Simulation summary

an optimally tuned hybrid (PBE-based) gives Ga2Ge2O7 (P21/c) an optimally tuned αSR of 30.1 % and a Wannier spread Ω of the orbital used for tuning of 0.91 Å².
HSE06 predicts that perovskite InBiO3 (Pna21) has a calculated energy band gap of 4.2 eV.
r2SCAN gives Ag2CdSiSe3S (Pmn21) a cell volume per atom of 25 Å^3/atom.
fully quasi-harmonic phonons in HSE06+D3 (with r²SCAN's k-mesh correction) gives monoclinic gallium aluminum telluride (GaAl2Te3) (C2/m) a full-QHA orientation-averaged linear expansion coefficient αL at 300 K with the HSE06 hybrid functional of 9.7 ×10⁻⁶ K⁻¹.
r2SCAN gives monoclinic magnesium chromium selenide (MgCr2Se4) (C2/m) (temperature: 300) (remark: without scattering by spins) a largest eigenvalue of κ_lat (r2SCAN, phonon BTE, T = 300 K) of 8.99 W/(m·K), a mean κ_lat at 300 K with no phonon–isotope scattering (r2SCAN phonon BTE) of 6.38 W/(m·K), a BTE-calculated LTC along the a axis at 300 K using r2SCAN of 3.80 W/(m·K), a r2SCAN lattice thermal conductivity κL in the b direction at 300 K from the phonon Boltzmann equation of 8.99 W/(m·K) and a lattice contribution to the c-axis thermal conductivity at 300 K from Boltzmann transport theory at the r2SCAN level of 6.54 W/(m·K).
r2SCAN predicts that rhombohedral lutetium iridium boride (Lu3Ir7B2) (R-3m) has a density ρ of 17.10 g/cm^3, an energy relative to competing phases of 42 meV atom⁻¹, a cohesive energy of 7.06 eV per atom and an electronic DOS g(EF) of 0.81 per eV per atom.
r2SCAN predicts that the (0001) face of hexagonal Lu3Al intermetallic (P63/mmc) has a work function Φ of 3.7 eV.
HSE06 without spin-orbit coupling, at 300 K gives tetragonal barium sulfide (BaS3) (P-421m) (carriers: holes) a non-SOC HSE06 hole DOS mass of 2.38 m₀.
r2SCAN predicts that orthorhombic La2IrCu3 intermetallic (Fmmm) has a magnetic moment of 0.0 μB/atom.
HSE06 gives monoclinic protactinium vanadium oxide (PaVO5) (C2/c) a calculated direct band gap of 4.44 eV.
r2SCAN gives monoclinic yttrium hafnium nitride (Y2Hf2N3) (C2/m) a shear modulus of 113 GPa and a tensile modulus of 277 GPa.
r2SCAN predicts that monoclinic Sc3PdGa3 intermetallic (C2/m) has a cell volume per atom of 19 Å^3/atom.
Meep, on r²SCAN gives orthorhombic hafnium tantalum carbide (HfTa2C3) (Immm) a 193 nm extinction ratio as a wire-grid polarizer of 25.3 dB and a pass-axis transmittance of the wire grid at 193 nm of 30 %.
r²SCAN's bands fitted to HSE06's (with spin-orbit coupling) gives monoclinic zinc hafnium oxide (Zn2HfO4) (C2/m) an energy gap Eg of the band structure used, at the HSE06+SOC level of 4.53 eV.
r²SCAN+rVV10 gives monoclinic Li2SiSe3 (Cc) a BTE-calculated LTC along the a axis at 300 K using r2SCAN of 3.52 W/(m·K), a r2SCAN lattice thermal conductivity κL in the b direction at 300 K from the phonon Boltzmann equation of 3.52 W/(m·K), a lattice contribution to the c-axis thermal conductivity at 300 K from Boltzmann transport theory at the r2SCAN level of 4.45 W/(m·K), a phonon MFP at 50% of cumulative κL at 300 K from the Boltzmann transport equation with r2SCAN of 81.4 nm, a mean κ_lat at 300 K with no phonon–isotope scattering (r2SCAN phonon BTE) of 3.87 W/(m·K) and a r2SCAN BTE 4ph share of heat-carrying phonon scattering at T = 300 K of 13.6 %.
HSE06 with spin-orbit coupling predicts that CsCl-type CsBr (Pm-3m) has a HSE06+SOC band gap of 5.39 eV and a topological energy gap from the HSE06 hybrid functional of 0.00 eV.
PBEsol gives cubic tantalum germanide (TaGe) (P213) a cell volume per atom of 16 Å^3/atom.
r²SCAN's bands fitted to HSE06's (with spin-orbit coupling) predicts that monoclinic GeSeS (P21/c) has an energy gap Eg of the band structure used, at the HSE06+SOC level of 2.58 eV.
HSE06 predicts that stannite ZnCu2SiS4 has a heat of formation of -0.7 eV per atom.
Eliashberg theory (on r²SCAN's linear response, with PBEsol's spin-orbit correction) gives orthorhombic SrAuIn intermetallic (Pnma) a γ (r2SCAN, with SOC correction if any) of 3.27 mJ/(mol K²), a r2SCAN superconducting critical temperature from the anisotropic Eliashberg equations with any spin–orbit coupling (SOC) correction applied of 0.0 K, an EPC constant λ of 0.31, an isotropic Migdal–Eliashberg critical temperature of 0.0 K, a λ⟨ω²⟩ (r2SCAN, with any SOC correction) of 29 meV² and an ω_log (r2SCAN, with any SOC correction) of 7.7 meV.
G0W0 with spin-orbit coupling predicts that SrNb2O6 (Pnma) has a calculated energy band gap of 4.8 eV. Experimentally, SrNb2O6 (P21/c) has a band gap of 4.18 eV (powder, UV-vis diffuse reflectance absorption edge).
HSE06 gives Cu2SeCl (I-42d) a density ρ of 4.78 g/cm^3 and an energy relative to competing phases of 87 meV atom⁻¹.
r²SCAN+D4 predicts that 1T-RhTe2 has a cell volume per atom of 24 Å^3/atom. Measurements on RhTe2 (Pa-3) find a volume of 22.27 Å³/atom (diffraction).
r2SCAN predicts that tetragonal sodium sulfide (NaS2) (I-42d) has a magnetic moment of 0.0 μB/atom.
PBEsol predicts that orthorhombic lanthanum tin nitride (La7Sn3N2) (Cmmm) has a density ρ of 7.13 g/cm^3, an energy relative to competing phases of 30 meV atom⁻¹ and an electronic DOS g(EF) of 0.63 per eV per atom.
r2SCAN gives the (011) face of orthorhombic holmium iron germanide (Ho3Fe4Ge4) (Immm) a work function Φ of 3.2 eV.
Boltzmann equation in r²SCAN+rVV10 gives rhombohedral InCdPSe (R3m) a r2SCAN BTE coherent share of κ_lat at 300 K of 0.55 %, a ratio of the largest to the smallest principal lattice thermal conductivity at 300 K in r2SCAN with van der Waals interactions of 1.17, a minimum over directions of the lattice thermal conductivity (LTC) at 300 K using r²SCAN with a dispersion correction of 8.70 W/(m·K), a mode-averaged phonon linewidth normalized by frequency at 300 K in r2SCAN with van der Waals corrections of 1.5 % and a κl,avg (300 K, phonon BTE, r2SCAN) of 9.67 W/(m·K).
r²SCAN+rVV10 predicts that a triclinic PtTeBr2(111) slab (P-1) has a surface formation energy of 0.3 J/m².
r2SCAN predicts that cubic rubidium manganese chloride (Rb2MnCl6) (Fm-3m) has a magnetic moment of 0.0 μB/atom.
rev-vdW-DF2 predicts that 2H-TaSe2 has a heat of formation of -0.8 eV per atom.
AMSET without the carriers' screening of phonons (r²SCAN's bands fitted to HSE06's, with spin-orbit coupling) predicts that tetragonal copper magnesium tin telluride (Cu2MgSnTe4) (I-42m) (temperature: 900, bands: hse06, carriers: electrons, doping: 19) has an electron POP scattering rate at 900 K (undoped crystal) of 47.3 per ps and an n-type Seebeck coefficient S (10¹⁹ cm⁻³, 900 K, AMSET) of -357 μV/K.
derived from Eliashberg theory (on r²SCAN's linear response, with PBEsol's spin-orbit correction) predicts that IrTe2 (P-3m1) has a thermodynamic critical field Hc at 0 K of 45 mT.